Compound; Symmetry; Case; Method; Remark; Result; lab value
NiPdSi2; Pmn21; (100) surface plane, 10.2 Å thick layer; AM05; doubtful: it includes the strain energy of another functional's geometry; surface energy γ 1.88 J m-2; -
ordered Cd0.2Zn0.8S; R3m; -; MACE-MPA-0 (machine-learned potential); -; c44 21.87 GPa; -
zirconium dioxide; Pca21; (100) surface plane, 7.9 Å thick layer; HSE06@PBE; -; VBM depth below vacuum 8.54 eV; -
Mo4BCP2; P-3m1; arsenic on the phosphorus site (AsP), sublattice concentration 1/8; GGA-PBEsol; doubtful: it includes the strain energy of another functional's geometry; substitution energy 0.58 eV; -
MoSeTe; P63mc; -; r²SCAN+rVV10; -; formation enthalpy -0.50 eV atom⁻¹; -
RuFe; Pm-3m; -; GGA-PBE; -; "density of states N(E) averaged over approximately EF ± 0.2 eV 1.423 states/eV per atom; average Fermi velocity 3.600 10⁵ m/s; electron spin polarization in an energy window around EF -11.18 %; max. atomic spin moment ms 2.492 μ_B"; -
B20 NiSi; P213; (001) surface, 4.5 Å film; GGA-PBEsol; -; work function 4.76 eV; NiSi (Pnma): work function = 4.7 eV
Ca2AsCl; P3m1; selenium on the chlorine site (SeCl), sublattice concentration 1/9; PBE+D3(BJ); -; substitution energy 1.88 eV; -
Mg6ZnS7; R-3m; aluminum on the magnesium site (AlMg) (site 2 of 3), 5.56% Al doping; GGA-PBEsol; -; calculated occupied-unoccupied gap 0.000 eV; -
CdZnSeS; I212121; -; GGA-PBEsol; doubtful: it includes the strain energy of another functional's geometry; ΔH_mix relative to CdZnS2 (P-4m2) and CdZnSe2 (P-4m2) 3.586 meV/atom; -
VNbC2; R-3m; neutral O interstitial, 28-atom cell, from the pure elements; GGA-PBE; doubtful: it includes the strain energy of another functional's geometry; energy of formation 2.39 eV; -
delafossite PdCoO2; R-3m; iron on the cobalt site (FeCo), 25% Fe doping; LDA; -; "density of states N(E) averaged over approximately EF ± 0.4 eV 0.464 states/eV per atom; electron spin polarization in an energy window around EF -35.16 %; max. atomic spin moment ms 0.861 μ_B"; -
VCoNiSi3; R3m; (11-20) surface plane, 3.8 Å thick layer; MACE-MPA-0 (machine-learned potential); -; surface energy γ 1.63 J m-2; -
Mo3B; Cmcm; carbon on the boron site (CB), sublattice concentration 1/6; GGA-PBE; -; "a-axis length 3.125 angstrom; lattice parameter b 9.227 angstrom; c-axis lattice parameter 7.320 angstrom; avg. dopant–NN distance (8 neighbors) 2.328 angstrom; per-atom volume change ΔV/V0 -0.536 %"; -
InGaSSe; R3m; -; PBE+D3(BJ); -; reciprocal of the direction-averaged inverse hole effective mass 0.281 m_e; -
bcc iron; -; (111) surface plane, 10.5 Å thick layer; GGA-PBEsol; -; "mean nearest-neighbour (NN) spacing 2.351 angstrom; slab thickness between the outermost nuclei 9.412 angstrom"; -
MgZn3O4; Pm-3m; -; HSE; -; calculated Eg 2.74 eV; MgZn3O4 (alloy, P63mc): band gap = 3.83 eV (film, optical absorption)
YAl3N4; Cm; -; HSE06@PBE; -; calculated lowest direct bandgap 4.122 eV; -
WSiC2; P3m1; V substituting for W (site 2 of 2), 1 in 8; r²SCAN; doubtful: the cells may differ in a second way, such as a distortion that only some of them made, so their differences needn't come from the stated change; density of states N(E) averaged over approximately EF ± 0.4 eV 0.342 states/eV per atom; -
GaBNSb; R3m; (11-20) surface plane, 5.2 Å thick layer; GGA-PBEsol; -; surface energy γ 0.62 J m-2; -
CrTiN2; P4/mmm; carbon on the nitrogen site (CN) (next to 2 Cr and 4 Ti), sublattice concentration 1/16; GGA-PBE; -; "a-axis length 2.981 angstrom; c-axis lattice parameter 4.181 angstrom; avg. dopant–NN distance (6 neighbors) 2.086 angstrom; per-atom volume change ΔV/V0 0.352 %"; -
CuNiCo4S8; F-43m; -; MS2; -; calculated Eg 0.00 eV; -
Al4P2AsSb; R3m; (11-20) surface plane, 4.0 Å thick layer; HSEsol; -; VBM depth below vacuum 6.15 eV; -
ordered In0.25Ga0.75Se; P3m1; chlorine on the selenium site (ClSe) (site 3 of 4), sublattice concentration 1/16; PET-OMat-S (machine-learned potential); doubtful: it includes the strain energy of another functional's geometry; substitution energy 0.09 eV; -
InGaO3; R-3; (0001) surface plane, 18.8 Å thick layer; GGA-PBEsol; -; "mean nearest-neighbour (NN) spacing 1.986 angstrom; slab thickness between the outermost nuclei 16.71 angstrom; separation of the closest pair of atoms 1.919 angstrom"; -
zinc blende boron phosphide; -; (110) surface plane, 20.9 Å thick layer; GGA-PBE; -; "mean nearest-neighbour (NN) spacing 1.952 angstrom; slab thickness between the outermost nuclei 19.56 angstrom; separation of the closest pair of atoms 1.895 angstrom"; -
PbRuO4; P-421m; (100) surface plane, 4.7 Å thick layer; LDA; -; E_vac − E_CBM 5.47 eV; -
Cd3Hg2SeTe4; I-4m2; (100) surface, 7.0 Å film; r²SCAN; -; calculated Eg 1.26 eV; -
ordered Mg0.5Zn0.5O; P4/mmm; (110) surface plane, 10.6 Å thick layer; GGA-PBE; doubtful: it includes the strain energy of another functional's geometry; surface energy γ 0.64 J m-2; -
β-tin; -; (110) surface plane, 8.2 Å thick layer; RPBE; -; density of states N(E) averaged over approximately EF ± 0.2 eV 0.627 states/eV per atom; -
In6P5As; C222; -; GGA-PBEsol; -; "shear modulus (VRH average) 31.75 GPa; Hill-averaged Young's modulus 82.10 GPa"; -
pyrite palladium diselenide; -; gold on the palladium site (AuPd), sublattice concentration 1/8; WC; doubtful: it includes the strain energy of another functional's geometry; substitution energy 1.16 eV; -